Simulation summary

1. L10 NiFe, -1.5% (100) biaxial strain: PBE magnetic moment per atom 1.6 Bohr magnetons per atom; vs experiment: unstrained Fe0.5Ni0.5 (alloy, Fm-3m): saturation moment per atom 1.69 μB (experimental value quoted from Swartzendruber et al.)